Simulation summary

Crystal, Space group, System, Method, Remark, Result, observed
rhombohedral CdHgAsI, No. 160, "neutral vacant Hg site (VHg), 28-atom cell", PBE, -, average outward movement of the atoms coordinating the defect site 0.213 Å; largest host-atom relaxation distance 0.241 Å, -
BiSbSTe2, R3m, under +1% of biaxial strain in the (0001) plane, PBE+D3(BJ), "doubtful: the k-mesh, or the interpolation on it, may be too coarse", c-axis length 28.86 Å, -
monoclinic ZrSnS2Se2, No. 6, "two-dimensional (2D) nanosheet, 2 layers", HSE03, doubtful, valence band maximum below the vacuum level 6.20 eV, -
W3S4Se2, -, sheet, PBEsol, doubtful, CBM depth below vacuum 4.04 eV, -
trigonal Pd6Ge2Si, No. 143, "substitutional Al on the Ge site (AlGe) (9-fold site), 1 in 6", PBEsol, -, unit-cell edge length a 6.587 Å; c-axis length 3.476 Å; mean distance between the dopant and its 9 nearest neighbours 2.524 Å; volume change per atom -0.138 %, -
B1 PbTe, -, -, WC, -, calculated minimum direct band gap 0.734 eV, "smallest direct gap = 0.32 eV (rocksalt, 300 K, direct)"
hexagonal CdSe, No. 194, "(11-20) surface, 4.1 Å film", PBE, -, valence band maximum below the vacuum level 6.03 eV, CdSe (phase not stated): ionisation energy = 6.62 eV (photothreshold)
hexagonal RbAu4In6, No. 187, -, LDA, -, density of states within about 0.4 eV of the Fermi energy 0.344 states/eV per atom, -
trigonal Zr3Cu4Si2, No. 157, -, PBEsol, -, density of states within about 0.4 eV of the Fermi energy 0.388 states/eV per atom, -
monoclinic ordered Ga0.4Al0.6Sb, No. 8, -, LDA, -, calculated minimum direct band gap 0.431 eV, -
alpha-As2Se3, -, "two-dimensional (2D) nanosheet, 2 layers", r²SCAN+D3(BJ), -, calculated bandgap energy 1.84 eV, "bulk As2Se3 (monoclinic, P21/c): optical gap = 2.0 eV (single crystal, 10 K, direct-transition fit to absorption edge)"
orthorhombic KCuZrS3, No. 63, "substitutional Zn on the Cu site (ZnCu), 1 in 6", PBE, -, unit-cell edge length a 3.748 Å; c-axis length 9.872 Å; mean distance between the dopant and its 4 nearest neighbours 2.320 Å; volume change per atom 0.508 %, -
orthorhombic In3PSb2, No. 44, "(0 1 0) surface, 13.4 Å film", PBE, -, valence band maximum below the vacuum level 4.55 eV, -
trigonal TiNbN2, No. 156, -, PBE, -, unit-cell edge length a 3.205 Å; c-axis length 5.706 Å; calculated density 5.520 g/cm3; mean nearest-neighbour distance 1.975 Å; minimum nearest-neighbour distance 1.946 Å, -
orthorhombic Hf2ZrSnO8, No. 47, -, PBEsol, -, static k value 23.3, -
TiN, -, "(110) film, about 9 Å thick, with Ta for the outermost Ti", PBE, -, density of states within about 0.2 eV of the Fermi energy 0.478 states/eV per atom; spin polarization near the Fermi level 5.12 %; maximum local spin moment 0.126 μ_B, -
orthorhombic MgCuAl2, No. 63, "(0 0 1) surface, 3.5 Å film", PET-MAD-S 1.6 (machine-learned potential), -, specific surface energy 1.61 J m-2, -
monoclinic GaB3N2P2, No. 8, -, r2SCAN, -, volume per atom 11.1 Å3/atom, -
rhombohedral InGa2Al2N5, No. 160, "neutral Cu at an interstitial site (Cu_{i}), 30-atom cell, from the pure elements", PBEsol, -, formation energy 4.19 eV, -
tetragonal LaCu2Ge2, No. 139, -, r2SCAN, -, unit-cell edge length a 4.218 Å; c-axis length 10.16 Å, "a = 4.265, c = 10.17 Å (CeAl2Ga2 type)"
tetragonal CaMnBi2, No. 129, "(1 0 0) surface, 6.8 Å film", PBEsol, not the ground state, specific surface energy 0.66 J m-2, -
orthorhombic RuCoAl, No. 63, -, PET-OMat-S (machine-learned potential), -, formation energy -0.20 eV atom⁻¹, -
orthorhombic CaSn, No. 63, "(0 1 0) surface, 22.9 Å film", PBEsol, -, mean nearest-neighbour distance 3.075 Å; extent of the slab's atomic coordinates along the surface normal 20.00 Å; minimum nearest-neighbour distance 2.915 Å, -
Al2SeS, Pmn21, "neutral Se-on-S antisite, 32-atom cell, from the pure elements", SevenNet-0 (machine-learned potential), -, formation energy 0.35 eV, -
trigonal In2AlNP2, No. 156, -, MACE-MPA-0 (machine-learned potential), -, lowest optical phonon frequency at Γ (imaginary shown as negative) 58.05 cm^-1, -
P, -, "substitutional Ge (GeP) in a sheet, 1 in 32", r2SCAN, -, total magnetization of the cell 1 μ_B; maximum local spin moment 0.232 μ_B, -
SrSi2, P-3m1, "(11-20) surface, 7.9 Å film", PET-OMAD-S (machine-learned potential), -, specific surface energy 0.66 J m-2, -
RbKSr6, P-6m2, -, PET-OMat-S (machine-learned potential), -, shear modulus (VRH average) 4.30 GPa; aggregate Young's modulus Y (VRH) 10.95 GPa; stiffness matrix element C11 13.80 GPa; stiffness matrix element C12 7.28 GPa; stiffness matrix element C13 2.44 GPa; stiffness matrix element C33 20.04 GPa, -
orthorhombic LiCuAg6O4, No. 23, -, PBE, -, formation energy -0.36 eV atom⁻¹, -
rhombohedral Sc2InAlN4, No. 166, -, PBEsol, -, conduction-band effective mass 0.52 m0, -
KAu4Sn2, I4/mcm, -, PBE, -, volume per atom 24.6 Å3/atom, KAu4Sn2 (I-4c2): volume = 22.86 Å³/atom (diffraction)
monoclinic Co2AgCu, No. 8, "(0 1 0) surface, 7.7 Å film", PW91, -, magnetic moment per atom 0.83 μB per atom, -